DFT results

PET-OMat-S (machine-learned potential) run on LaRhGe (C2/m) finished: atomic volume = 22.5 Å3/atom
DFT (PBEsol) run on Sr4Ag4Te3SBr4 (I4mm) finished: atomic volume = 26.3 Å3/atom
DFT (PBEsol) run on PtAgCu5Al (R3m) finished: atomic volume = 12.9 Å3/atom
DFT (PBEsol) run on MoBiF6 (R-3) finished: atomic volume = 17.3 Å3/atom
DFT (PBEsol) run on Ru2CoNi (R-3m) finished: atomic volume = 12.0 Å3/atom
r2SCAN meta-GGA run on Cu4ZnCdGe2Te8 (C2) finished: atomic volume = 27.8 Å3/atom
MACE-MPA-0 (machine-learned potential) run on Ga3P2As (C2/m) finished: atomic volume = 21.7 Å3/atom
r2SCAN meta-GGA run on Ca3Ni7Si2 (R-3m) finished: atomic volume = 14.6 Å3/atom
DFT (PBEsol) run on FeCo4PdPt5Cu (Pm) finished: atomic volume = 13.1 Å3/atom
r2SCAN meta-GGA run on TiTa (P4/nmm) finished: atomic volume = 17.6 Å3/atom
r2SCAN+rVV10 run on GeS (P3m1) finished: atomic volume = 23.6 Å3/atom; vs observed: GeS (Pnma): volume = 20.54 Å³/atom (diffraction)
MACE-MPA-0 (machine-learned potential) run on wolframite-type GaNbO4 finished: atomic volume = 11.1 Å3/atom; vs observed: GaNbO4 (C2): volume = 12.59 Å³/atom (diffraction)